Calculated properties

At the PET-OMAD-S (machine-learned potential) level, the Ag3Al (100) surface (I4/mmm) (6.0 Å film) shows a surface energy of 1.2 J/m2. At the DFT (PBE) level, a substitutional O impurity at the N site (next to 3 Si) in ordered Ge1.5Si1.5N4 (R3) (1 in 16) (remark: doubtful: it includes the strain energy of another functional's geometry) shows a substitution energy of 0.4 eV. According to DFT (PBE), L21 MnAu2Al (remark: doubtful: it includes the strain energy of another functional's geometry) has a formation energy of -0.3 eV/atom. At the DFT (r2SCAN) level, the (110) surface of PdNiSi2 (Pmm2) (11.4 Å film) shows a mean distance to the nearest neighbour of 2.347 Å, a distance between the film's outermost nuclei of 9.321 Å and a shortest distance between two atoms of 2.274 Å. According to r²SCAN+D3(BJ), a substitutional P impurity at the O site (site 3 of 3) in ordered Mg0.6Zn0.4O (R-3m) (1 in 20) (remark: doubtful: it includes the strain energy of another functional's geometry) has a substitution energy of 7.9 eV. According to AM05, the PtCu5 (100) surface (C2/m) (15.7 Å film) has a density of states within about 0.2 eV of the Fermi level of 0.337 states/eV per atom. At the DFT (PBEsol) level, the cristobalite-like GeSe2 (110) surface (I-42d) (8.1 Å film) shows a mean distance to the nearest neighbour of 2.298 Å, a distance between the film's outermost nuclei of 8.004 Å and a shortest distance between two atoms of 2.165 Å. According to DFT (PBE), AlBN2 (P-4m2) (remark: doubtful: the cell and its end members may not have kept one structure) has an energy of mixing from BN and AlN in the F-43m structure of 339.8 meV/atom. According to r²SCAN+rVV10, Hf3Nb2C2N3 (Imm2) (remark: doubtful: it includes the strain energy of another functional's geometry) has a formation energy of -1.4 eV/atom. At the DFT (PBEsol) level, the B1 CsCl (001) surface (3.4 Å film) shows a mean distance to the nearest neighbour of 3.444 Å, a distance between the film's outermost nuclei of 0.000 Å and a shortest distance between two atoms of 3.444 Å. At the HSE03 level, a (0001) film of Rb3Bi (about 12 Å thick, with Cs for the outermost Rb) shows a calculated band gap of 0.3 eV. According to GFN1-xTB (tight binding), ordered Sn0.25Si0.75 (P3m1) has a volume of 24 Å³/atom. According to DFT (PBEsol), MoAlB MAB phase (Cmcm) has a density of states within about 0.4 eV of the Fermi level of 0.223 states/eV per atom. At the DFT (r2SCAN) level, the YIrC2 (110) surface (Amm2) (8.5 Å film) (remark: doubtful: it includes the strain energy of another functional's geometry) shows a surface energy of 1.4 J/m2. According to MACE-MPA-0 (machine-learned potential), ThGaSi (I-4m2) has a formation energy of -0.6 eV/atom. According to DFT (PBEsol), a substitutional Sb impurity at the Si site in ordered Sn0.375Si0.125Ge0.5 (P-43m) (1 in 4) has a lattice constant a of 6.023 Å, a mean distance from the doped site to its 4 nearest neighbours of 2.707 Å and a change in volume per atom of 2.720 %. According to DFT (r2SCAN), cubic double perovskite Ba2YNbO6 has a volume of 15 Å³/atom. Experiment gives it a volume of 14.99 Å³/atom (diffraction). According to DFT (r2SCAN), a neutral vacancy on the O sublattice (6-fold site) in double perovskite Sr2ZnMoO6 (I4/m) (30-atom cell) has a mean outward shift of the defect site's first shell of neighbours of 0.063 Å and a largest shift of a host atom of 0.304 Å. According to DFT (PBEsol), a neutral Ge vacancy (site 1 of 9) in Ge9Si (R3m) (30-atom cell, Si-rich) (remark: doubtful) has a formation energy of 2.3 eV. According to DFT (r2SCAN), the L10 PdAu (110) surface (12.0 Å film) has a surface energy of 1.5 J/m2. According to DFT (PBE), TiSiCO6 (P2) (remark: doubtful) has a hole mass (harmonic mean over directions) of 2.060 m_e. At the DFT (PBEsol) level, Al2BP3 (I-4m2) shows a volume of 17 Å³/atom. According to EAM (force field), TaWMo2 (Cmm2) has a shear modulus (Hill average) of 113.7 GPa and a Young's modulus (Hill average) of 297.4 GPa. At the DFT-LDA level, a neutral vacancy on the O sublattice in a sheet of ZnH2O2 (35-atom cell, from the pure elements) (remark: doubtful: it includes the strain energy of another functional's geometry) shows a formation energy of 3.9 eV. According to MACE-MPA-0 (machine-learned potential), a neutral W vacancy in 2H-WS2 (P63/mmc) (24-atom cell, W-rich) (remark: doubtful: it includes the strain energy of another functional's geometry) has a formation energy of 4.6 eV. At the DFT (PBEsol) level, ZrPtSi2 (Pmn2_1) shows a density of states within about 0.2 eV of the Fermi level of 0.285 states/eV per atom. At the DFT (PBE) level, KAuO2 (P2_1/c) shows a volume of 16 Å³/atom. In experiments on KAuO2 (Pmmm), the volume is 15.75 Å³/atom (diffraction). According to DFT (PBE), Li4BaN2 (I4_1/amd) (remark: doubtful: it includes the strain energy of another functional's geometry) has a formation energy of -0.4 eV/atom. At the DFT-LDA level, a neutral vacancy on the In sublattice (site 6 of 6) in In3P2As (P3m1) (36-atom cell, from the pure elements) (remark: doubtful) shows a formation energy of 3.8 eV. At the HSE06@PBE level, a free-standing 2D crystal of ordered WS1.5Se0.5 (Cm) (1 layer) shows a calculated band gap of 2.4 eV. According to DFT (r2SCAN), a substitutional P impurity at the O site (next to 1 Hf and 2 Ti) in ordered Hf1.5Ti1.5N2O3 (Amm2) (1 in 18) has a lattice constant a of 10.19 Å, a lattice constant b of 3.930 Å, a lattice constant c of 10.32 Å and a change in volume per atom of 1.462 %. According to DFT (PBEsol), the AlGaO3 (0001) surface (R-3) (8.8 Å film) has a mean distance to the nearest neighbour of 1.855 Å, a distance between the film's outermost nuclei of 6.869 Å and a shortest distance between two atoms of 1.775 Å.